DFT results

Formula & Symmetry & Case & Functional & Remark & Largest atomic spin magnetic moment [μ_B] & experimental value \\
\hline
Cu$_2$PtWO$_6$ & R-3, rhombohedral & neutral Cu vacancy (VCu), supercell size: 40 atoms & GGA-PBEsol & - & 0.220 & - \\
rutile-type VF$_2$ & - & - & GGA-PBE & - & 2.699 & - \\
alpha-cadmium sulfate & - & point defect $\mathrm{S_{Cd}}$ (q = 0), periodic cell with 24 atoms & GGA-PBEsol & doubtful & 0.480 & - \\
SrRuO$_3$ & I4/mcm, tetragonal & - & HSE & - & 1.421 & SrRuO3 (Pnma): ordered moment = 1.4 μB (for Ru, neutron powder diffraction) \\
ZrCrN$_2$ & P-6m2, hexagonal & - & HSE & - & 2.732 & - \\
B-Nb$_2$O$_5$ & C2/c, monoclinic & neutral Nb vacancy (VNb), supercell size: 28 atoms & GGA-PBE & doubtful & 1.196 & - \\
Fe$_3$Sn & P6$_3$/mmc, hexagonal & (0001)-oriented surface, thickness t = 6.4 Å & GGA-PBEsol & - & 2.362 & - \\
Cs$_2$CuF$_6$ & Fm-3m, cubic & - & SCAN & - & 0.658 & - \\
MnCoP & Pnma, orthorhombic & (010)-oriented surface, thickness t = 5.1 Å & GGA-PBEsol & - & 2.946 & - \\
Cs$_2$MnTe$_2$ & C2/c, monoclinic & - & r2SCAN+rVV10 & - & 4.350 & - \\
Cu$_4$InGa$_3$O$_8$ & C2/m, monoclinic & neutral Ga vacancy (VGa) (site 1 of 2), supercell size: 32 atoms & DFT-LDA & - & 0.212 & - \\
Rb$_2$NaCoF$_6$ & Fm-3m, cubic & (110)-oriented surface, thickness t = 6.1 Å & revPBE & doubtful: the cell isn't fully relaxed & 3.104 & - \\
LiLaVO$_4$ & P4/nmm, tetragonal & (100)-oriented surface, thickness t = 7.6 Å & HSE03 & - & 0.735 & - \\
CaFeSi2O6 & C2/c & - & GGA-PBEsol & - & 3.588 & - \\
CdSnO3 & C2/m & N substituting for O (next to 3 Cd and 1 Sn), 8.33% N & GGA-PBEsol & doubtful & 0.493 & - \\
ordered Mg$_{0.75}$Zn$_{0.25}$Te & P-43m, cubic & substitutional I on the Te site (ITe), 1 out of 16 & PBE0 & - & 0.066 & - \\